First-principles data

* Ge2S5SbSc, 2D sheet, +1% uniaxial strain along a shortest lattice vector: CHGNet 0.3.0 (machine-learned potential) energy relative to the unstrained cell -2.467 meV/atom, uniaxial stress, positive in tension 0.142 N/m
* AsGa2N3 (Imm2, orthorhombic): DFT-PBEsol (remark: without LO-TO splitting) highest zone-center phonon 668 cm-1
* AsSb6SiZr10 (P-31m, trigonal), +2% uniaxial strain along [0001], other dimensions held: DFT (LDA) density of states within about 0.4 eV of the Fermi level 0.510 states/eV per atom, energy relative to the unstrained cell 5.184 meV/atom, uniaxial stress, positive in tension 3.940 GPa
* Ga5InN6 (Cm, monoclinic), +0.5% biaxial strain in the (001) plane: GFN1-xTB (tight binding) volume 13.7 Å³/atom
* 14H-SiC (P3m1), at 7.5 GPa: DFT-PBEsol volume 10.0 Å³/atom [measured: SiC (P3m1) at ambient pressure: volume = 10.35 Å³/atom (diffraction)]
* CGeO4 (F-43m, cubic): GW (G0W0@PBE) computed smallest direct gap 5.950 eV
* HfNbO4 (P-4m2, tetragonal): DFT-PBEsol density of states within about 0.2 eV of the Fermi level 0.653 states/eV per atom
* MnBi2Te4 (R-3m), -1.5% uniaxial strain along [11-20]: DFT (LDA) (remark: doubtful: the gap is so narrow that the bands may be crossed or inverted) computed band gap 0.05 eV [measured: unstrained MnBi2Te4 (R-3m): band gap = 0.17 eV (single crystal, 30 K, infrared interband onset)]
* SiSn3 (P-4m2, tetragonal): MS2 (remark: doubtful: so small a gap may close between the k-points) computed band gap 0.05 eV
* H2KLiS2 (P-4m2, tetragonal), at 8 GPa: DFT-PBEsol volume 14.3 Å³/atom
* LiFePO4 (Pnma), +1.5% uniaxial strain along [100]: BLYP (remark: not the ground state) largest spin moment on one atom 3.609 μB [measured: unstrained LiFePO4 (olivine, orthorhombic, Pnma): ordered moment = 4.09 μB (for Fe, quoted from earlier work)]
* AgCl3Li (R3c, rhombohedral): DFT-PBE volume 21.7 Å³/atom
* AlAsInSb (R3m, rhombohedral): DFT (LDA) (remark: doubtful: the gap is so narrow that the bands may be crossed or inverted) computed smallest direct gap 0.101 eV
* AgAlO2 (R3m, rhombohedral), at 4.5 GPa: PBE+D3(BJ) volume 10.5 Å³/atom [measured: AgAlO2 (P63/mmc) at ambient pressure: volume = 11.09 Å³/atom (diffraction)]
* In2NiTa (I4/mmm, tetragonal): SevenNet-l3i5 (machine-learned potential) elastic constant C11 122.0 GPa, elastic constant C12 157.0 GPa, elastic constant C13 100.8 GPa, elastic constant C33 182.6 GPa, elastic constant C44 30.21 GPa
* CGe3Si3Sn (Cm, monoclinic), +3% biaxial strain in the (001) plane: LAK computed band gap 0.32 eV
* CuZn (P4/mmm, tetragonal): SCAN density of states within about 0.2 eV of the Fermi level 0.240 states/eV per atom, mean Fermi velocity 13.82 10⁵ m/s
* HfMo2N6Zr3 (P-3m1, trigonal), +1% biaxial strain in the (11-20) plane: PET-MAD-S 1.6 (machine-learned potential) energy relative to the unstrained cell 3.550 meV/atom, mean in-plane stress, positive in tension 4.963 GPa
* C2SiSn (R3m, rhombohedral), +1.6% biaxial strain in the (0001) plane: DFT-PBEsol volume 13.4 Å³/atom
* Mn3P2Pt3Sb (P-6, hexagonal), on the lattice of Mn3Ni3SbP2: DFT-PBE mean distance to the nearest neighbour 2.321 Å, mean distance from the Pt site to its 12 nearest neighbours 2.621 Å
* N6Nb3Ta2V (P3m1, trigonal), P3m1 order with 10% unlike pairs: PET-OMat-S (machine-learned potential) volume 10.7 Å³/atom
* LaO3Sc (I4/mcm, tetragonal): MACE-MPA-0 (machine-learned potential) formation energy -3.64 eV/atom
* Ga3InSe2Te2 (P3m1, trigonal): PET-OMat-S+D3(BJ) (machine-learned potential) elastic constant C44 11.01 GPa, Poisson's ratio (Hill average) 0.251
* CuGaOSe (P3m1, trigonal), on the lattice of CuGaOTe: DFT-PBE (remark: doubtful) mean Fermi velocity 3.280 10⁵ m/s
* AgAlBr6Cs2 (Fm-3m, cubic): DFT-PBE electron effective mass 0.21 m_e
* O5VW (I4mm, tetragonal): revTPSS computed band gap 0.00 eV
* Hg2SeTe (P3m1, trigonal), on the lattice of Cd2SeTe: PET-OMat-S (machine-learned potential) elastic constant C44 10.69 GPa, Poisson's ratio (Hill average) 0.360, longitudinal speed of sound in a polycrystal 2.753 km/s, transverse speed of sound in a polycrystal 1.286 km/s, elastic Debye temperature 134.3 K
* 1T-HfS2: PBE+D3(BJ) (remark: without LO-TO splitting) highest zone-center phonon 333 cm-1 [measured: highest zone-centre phonon = 337.4 cm⁻¹ (1T, single crystal, 300 K, Raman scattering)]
* AlGa2N5Sc2 (I4mm, tetragonal): PET-OMat-S (machine-learned potential) volume 10.3 Å³/atom
* ClINiO8 (R3, rhombohedral): rVV10 volume 14.2 Å³/atom
* Ga3P2N (Cmc21), +2.4% uniaxial strain along [001]: GLLB-SC hole mass (harmonic mean over directions) 0.370 m_e
* N2NbTi (Fd-3m, cubic): MACE-MPA-0 (machine-learned potential) bulk modulus 288 GPa